Simulation summary

Formula & Symmetry & Case & Method & Remark & Result & measured \\
\hline
V2RuFe & P4/mmm & +0.8% biaxial strain in the (100) plane & RPBE & - & V/N 13.4 Å3/atom & - \\
GaAlAsSb & R3m, No. 160 & - & PBE+D3(BJ) & - & c13 27.97 GPa; c33 122.2 GPa; c44 31.00 GPa & - \\
SiC & P-6m2 & - & r²SCAN & - & V/N 10.9 Å3/atom & SiC (24-layer polytype, R3m): volume 10.37 Å³/atom (diffraction) \\
ordered AlP0.8As0.2 & Imm2, No. 44 & under uniaxial strain of -3% in the [100] direction, other dimensions fixed & r²SCAN & - & orientationally averaged effective hole mass (harmonic average) 0.427 m_e; strain energy 10.32 meV atom⁻¹; uniaxial stress (+ tensile, − compressive) -5.257 GPa & - \\
CsTi2CP & P4mm, No. 99 & - & r2SCAN+SOC & doubtful: it includes the strain energy of another functional's geometry & E_form -0.59 eV per atom & - \\
Ta2MoLi & Fm-3m & - & PBEsol & - & Poisson's ratio (Voigt–Reuss–Hill average) 0.390; aggregate compressional wave velocity VP 4.335 km/s; vt (polycrystal) 1.844 km/s; Debye temperature derived from elastic moduli 246.8 K & - \\
rock-salt LaSb & Fm-3m, No. 225 & +0.5% biaxial strain parallel to (001) & PBE & without LO-TO splitting & highest Γ-point phonon frequency 119 cm^-1 & - \\
NbW3Se8 & Imm2, No. 44 & -4.5% axial strain in the [001] direction & optB88-vdW & doubtful & near-Fermi-level density of states (DOS, window half-width ≈ 0.4 eV) 0.289 states/eV per atom & - \\
ordered Sn0.5Ge0.5Se & Pm, No. 6 & - & PET-OMAD-S (machine-learned potential) & - & V/N 24.7 Å3/atom & - \\
alpha-ZrSi & Pnma, No. 62 & - & PBE & - & near-Fermi-level density of states (DOS, window half-width ≈ 0.2 eV) 0.274 states/eV per atom & - \\
Ga3As2Bi & I-4m2 & on the lattice of Ga3P2Bi & PBE & - & G_Hill 29.94 GPa; polycrystalline Young's modulus (Hill) 79.08 GPa; c11 123.2 GPa; c12 39.61 GPa; c13 57.55 GPa; c33 105.3 GPa & - \\
CO2 & P6222, No. 180 & at 12 GPa & r²SCAN & - & volumetric strain -4.154 % & - \\
Sr3AlNbO7 & I4mm & +1% biaxial strain in the (001) plane, other dimensions held & MACE-MPA-0 (machine-learned potential) & - & strain energy 2.701 meV atom⁻¹; mean in-plane normal stress in the tension-positive convention 3.057 GPa & - \\
Li2TaNbO6 & Fm-3m, No. 225 & - & revTPSS & doubtful & orientationally averaged effective hole mass (harmonic average) 1.655 m_e & - \\
ordered WS0.25Se1.75 & P3m1, No. 156 & - & PBE+D3(BJ) & - & V/N 19.5 Å3/atom & - \\
TiNbAl2 & P3m1, No. 156 & - & PBE & - & near-Fermi-level density of states (DOS, window half-width ≈ 0.4 eV) 0.860 states/eV per atom & - \\